First-principles data

## FePd9Ag2 (space group #123), neutral Ag-on-Pd antisite (site 1 of 4), 24-site supercell
r2SCAN results
DOS near EF (about ±0.4 eV): 0.777 states/eV per atom
spin polarization near EF: -27.49 %
total spin magnetic moment of the cell: 10.84 μB
max. atomic spin moment ms: 3.495 μB

## WReS2Se2 (space group #8), 2D sheet, 1L nanosheet
MS-B86bl results
DOS near EF (about ±0.2 eV): 0.474 states/eV per atom

## SrTi2Nb2O6 (space group #123), neutral vacant Ti site, 44-atom supercell, elemental reference states
HSE06 results
remark: doubtful: it includes the strain energy of another functional's geometry
ΔEf: 4.8 eV

## Bi2Sb2SeTe5 (space group #10)
vdW-DF-C09 results
heat of formation: -0.2 eV atom⁻¹

## Y2SbTe (110) (space group #123), t_film = 12.2 Å
r²SCAN+SOC results
computed energy band gap: 0.0 eV

## Ruddlesden–Popper Sr3Ti2O7 (space group I4/mmm), H substituting for O (site 2 of 3), 1 in 14
r2SCAN results
remark: doubtful: the moment doesn't fit the electron count, so bands are partly filled on this k-mesh
computed largest energy gap near the Fermi level: 2.677 eV
computed electronic gap between occupied and empty levels: 0.000 eV
experimental value: undoped Sr3Ti2O7 (I4/mmm): band gap 3.14 eV (powder, UV-visible diffuse reflectance)

## Sc6AsS5 (010) (space group #12), t_film = 11.0 Å
r²SCAN+rVV10 results
remark: doubtful: it includes the strain energy of another functional's geometry
surface energy: 1.3 J m-2

## Pb6S2TeSe3 (space group #5)
TPSSh results
computed energy band gap: 0.8 eV

## Cd4S3Te (space group R3m), (11-20) surface, 10.6 Å film
r2SCAN results
surface energy: 0.3 J m-2

## Na5HCl4 (space group #139), neutral vacant Na site (next to 2 Cl and 4 H), 30-site supercell
r2SCAN results
remark: doubtful
max. atomic spin moment ms: 0.854 μB

## LaSF (lanthanum fluorosulfide) (space group #187), (11-20) slab, t_film = 12.3 Å
HSE12s results
IP: 5.8 eV

## IrAu2Zn5 (100) (space group #139), t_film = 4.0 Å
SOGGA results
remark: doubtful: it includes the strain energy of another functional's geometry
surface energy: 1.3 J m-2

## Y3RuAu2 (101) (space group #123), t_film = 9.9 Å
PET-OMat-S (machine-learned potential) results
surface energy: 1.2 J m-2

## BaMg6Ag4 (space group #187), neutral Ag-on-Mg antisite (12-fold site), 33-site supercell
PBEsol results
DOS near EF (about ±0.4 eV): 0.527 states/eV per atom

## Nb2CuAl3 (10-10) (space group #194), t_film = 13.3 Å
LDA results
work function Φ: 4.4 eV

## ZrCr2Al4 (space group #139), neutral Zr-on-Al antisite, 28-site supercell
PBEsol results
DOS near EF (about ±0.4 eV): 0.739 states/eV per atom

## Sc5Sb3PSe (space group #8)
r2SCAN results
heat of formation: -1.4 eV atom⁻¹

## CaCu2Al (space group P63/mmc), (10-10) surface, 7.3 Å film
r²SCAN+D3(BJ)-ATM results
computed energy band gap: 0.0 eV

## Zr5S8 (space group #166), neutral vacant S site (3-fold site), 26-site supercell
r2SCAN results
DOS near EF (about ±0.4 eV): 0.453 states/eV per atom

## CdO (cadmium oxide), slab model of the (110) surface, approx. thickness 11 Å, Zn instead of the outermost Cd
LDA results
IP: 6.1 eV

## MgCN2 (magnesium cyanamide) (space group #62)
r2SCAN results
computed minimum direct band gap: 4.917 eV

## Sc3Cu (010) (space group #62), t_film = 4.3 Å
PET-OMat-S+D3(BJ) (machine-learned potential) results
remark: doubtful
surface energy: 1.8 J m-2

## Ag2Al (space group P4/nmm), (100) surface, 5.7 Å film
r²SCAN+SOC results
work function Φ: 4.4 eV

## Ru2CuAl3 (010) (space group #65), t_film = 12.5 Å
r2SCAN results
DOS near EF (about ±0.2 eV): 0.339 states/eV per atom

## TiTaNb2C3 (space group R3m), (11-20) surface, 6.2 Å film
r2SCAN results
surface energy: 3.4 J m-2

## GaSI (space group Pmn21)
r²SCAN+D3(BJ) results
bulk modulus: 19 GPa

## Ge2Si3 (space group I-4m2), neutral Si interstitial, 30-atom cell, Ge-rich
PET-MAD-S 1.6 (machine-learned potential) results
ΔEf: 4.3 eV

## Ag2CuPSe4 (space group C2)
PET-OMat-S+D3(BJ) (machine-learned potential) results
mean atomic volume: 23 Å3/atom

## ScNi4Au (space group #216)
HSEsol results
DOS near EF (about ±0.4 eV): 0.515 states/eV per atom

## K5AuO2Te (space group #123), neutral vacant Te site, 36-atom supercell, elemental reference states
r²SCAN+D3(BJ) results
ΔEf: 4.5 eV

## V4SbSe8 (space group #119), neutral vanadium-on-Se antisite (7-fold site), 26-site supercell
TASK results
remark: doubtful: a label or description may not fit the structure that was computed
DOS near EF (about ±0.4 eV): 0.462 states/eV per atom
spin polarization near EF: 76.43 %
total spin magnetic moment of the cell: 16.87 μB
max. atomic spin moment ms: 2.183 μB

## HfZr2MoN4 (space group #156)
r2SCAN results
lattice parameter a: 3.088 angstrom
c-axis length: 11.03 angstrom